Calculated properties

At the rigid-ion Morse (force field) level, orthorhombic perovskite MgTiO3 (space group Pnma) shows a volume of 10.1 Å³ per atom. In the lab, MgTiO3 (R-3) shows a volume of 10.26 Å³/atom (diffraction).
According to DFT (PBEsol), trigonal CaNi4S2O6 (space group P-3m1) has a K0 of 70 GPa.
At the MACE-MPA-0+D3(BJ) (machine-learned potential) level, trigonal RbCaSbCl6 (space group P312) shows a heat of formation of -1.87 eV per atom.
At the PET-OMAD-S (machine-learned potential) level, orthorhombic Sc6AlN7 (space group Immm) (-0.8% biaxial strain parallel to (001)) shows a volume of 10.6 Å³ per atom.
According to DFT-LDA, rhombohedral MgBiO3 (space group R-3) has a volume of 13.5 Å³ per atom.
At the PET-OMat-S (machine-learned potential) level, ZrAuGa (space group P63/mmc) shows a θD from the mean sound velocity of 264.8 K.
At the rVV10 level, cubic Ni3Ag (space group Pm-3m) shows a net magnetic moment μ of 0.38 μB per atom.
According to DFT (PBEsol), spinel MgV2O4 (-0.8% axial strain in the [001] direction) (remark: not the ground state) has a volume of 10.4 Å³ per atom. When unstrained MgV2O4 (Fd-3m) is measured, the volume is 10.66 Å³/atom (diffraction).
At the HSE06 hybrid DFT level, YScAg2Ge2 (space group P3m1) shows a heat of formation of -0.63 eV per atom.
According to SCAN+rVV10, monoclinic Pb6SSe5 (space group C2/m) (remark: doubtful) has a mh* (harmonic average over directions) of 0.119 m_0.
According to rSCAN, HfZrN2 (space group R-3m) has a volume of 11.7 Å³ per atom.
At the r2SCAN meta-GGA level, trigonal LuTiSbO6 (space group P312) (remark: without LO-TO splitting) shows a highest-frequency Γ mode without LO–TO splitting of 692 cm⁻¹.
According to r2SCAN-L, BaCaS2 (space group R-3m) (on the lattice of SrCaS2) has a theoretical bandgap energy of 2.10 eV.
At the DFT (PBEsol) level, rhombohedral V2CAl (space group R-3m) shows an elastic stiffness coefficient c13 of 96.70 GPa, an elastic stiffness coefficient c33 of 328.5 GPa, an elastic stiffness coefficient c44 of 35.62 GPa, an isotropically averaged Drude plasma energy of 3.788 eV, an intraband plasma energy for polarisation parallel to the basal plane of 3.787 eV and a bare c-axis plasma frequency ωp,c of 3.790 eV.
At the HSE06 hybrid DFT level, cubic Rb2PtBr6 (space group Fm-3m) (lattice fixed to that of Rb2PtCl6) shows a theoretical bandgap energy of 2.02 eV.
At the DFT (PBEsol) level, NiGe2 (space group Fm-3m) shows an intrinsic resistivity at 300 K of 11.2 micro-ohm cm.